Simulation summary

r2SCAN shifted to the HSE06 gap predicts that Rb3Pd2F7 (I4/mmm) has a refractive index at 589 nm (E ⊥ c) of 1.88 and a refractive index nc at 589 nm of 1.73.

r2SCAN+rVV10 shifted to the HSE06 gap predicts that C3H8CuN2O4 (P2_1/c, monoclinic) has a refractive index at 589 nm in a direction 47° from the a axis of 1.64, an index of refraction along b at a wavelength of 589 nm of 1.66 and a refractive index at 32° from [001] at a wavelength of 589 nm of 1.77.

r2SCAN shifted to the HSE06 gap gives MoScO4Cl (P4/nmm, tetragonal) a refractive index at 589 nm (E ⊥ c) of 1.98 and a refractive index nc at 589 nm of 1.97.

r2SCAN+rVV10 shifted to the HSE06 gap predicts that WSe2 (tungsten(IV) selenide) (P6_3mc, hexagonal) has a refractive index at 589 nm (E ⊥ c) of 4.61 and a refractive index nc at 589 nm of 3.19. Measurements on WSe2 (P63/mmc) find a refractive index of 3.99 (at 1550 nm, in the basal plane, spectroscopic ellipsometry) and a refractive index of 4.5 (at 589 nm, only one index listed).

r2SCAN+rVV10 shifted to the HSE06 gap predicts that C9H11Br2NO2 (P-1, triclinic) has a refractive index at 589 nm in a direction 30° from the a axis of 1.67, a refractive index for 589 nm light polarised at an angle of 37° to the b-axis of 1.77 and a refractive index at 34° from [001] at a wavelength of 589 nm of 1.84.

r2SCAN+rVV10 shifted to the HSE06 gap gives cadmium aluminum bismuth telluride (CdAlBiTe) (R3m, rhombohedral) a refractive index at 589 nm (E ⊥ c) of 3.67 and a refractive index nc at 589 nm of 4.05.

r2SCAN shifted to the HSE06 gap gives CaFe2O4-type monocalcium gallate a refractive index na at 589 nm of 1.93, an index of refraction along b at a wavelength of 589 nm of 1.96 and a refractive index nc at 589 nm of 1.94. Measurements on CaGa2O4 (phase not stated) find a refractive index of 1.778 (at 589 nm, greatest principal value).

r2SCAN+rVV10 shifted to the HSE06 gap predicts that SnGeSe4 (P-42c, tetragonal) has a refractive index at 589 nm (E ⊥ c) of 3.05 and a refractive index nc at 589 nm of 2.92.

r2SCAN+U shifted to the HSE06 gap gives CrTaO4 (chromium(III) tantalate) (C2/m, monoclinic) a refractive index at 589 nm in a direction 8° from the a axis of 2.05, an index of refraction along b at a wavelength of 589 nm of 2.08 and an index of refraction at 589 nm almost perpendicular to the ab-plane of 2.15.

r2SCAN+rVV10 shifted to the HSE06 gap gives CaTlSBr (R3m, rhombohedral) a refractive index at 589 nm (E ⊥ c) of 2.33 and a refractive index nc at 589 nm of 2.36.

r2SCAN+rVV10 shifted to the HSE06 gap predicts that cesium beryllium chromium sulfide (Cs2BeCrS4) (Fddd, orthorhombic) has a refractive index na at 589 nm of 2.40, an index of refraction along b at a wavelength of 589 nm of 2.14 and a refractive index nc at 589 nm of 2.15.

r2SCAN+rVV10 shifted to the HSE06 gap gives potassium lead aluminum chloride (KPbAlCl6) (P312, trigonal) a refractive index at 589 nm (E ⊥ c) of 1.84 and a refractive index nc at 589 nm of 1.76.

r2SCAN+rVV10 shifted to the HSE06 gap gives manganese selenide (MnSe5) (P2/m, monoclinic) a refractive index at 589 nm in a direction 18° from the a axis of 4.92, an index of refraction along b at a wavelength of 589 nm of 5.30 and a refractive index at 17° from [001] at a wavelength of 589 nm of 4.86.

r2SCAN+rVV10 shifted to the HSE06 gap predicts that C6H2O2Br4 (P2_1/c, monoclinic) has an index of refraction along b at a wavelength of 589 nm of 1.89, a refractive index at 7° from [001] at a wavelength of 589 nm of 1.94 and a refractive index at 589 nm nearly parallel to a* of 2.04.

r2SCAN+rVV10 shifted to the HSE06 gap predicts that C15H12N2O (P-1) has a refractive index for 589 nm light polarised at an angle of 56° to the b-axis of 1.67, a refractive index at 33° from [001] at a wavelength of 589 nm of 1.96 and a refractive index at 589 nm in a direction 41° from the a axis of 2.08.

r2SCAN+rVV10 shifted to the HSE06 gap predicts that RbCaNbS4 (P21/m) has an index of refraction at 589 nm almost perpendicular to the ab-plane of 2.32, an index of refraction along b at a wavelength of 589 nm of 2.38 and a refractive index at 589 nm in a direction 6° from the a axis of 2.44.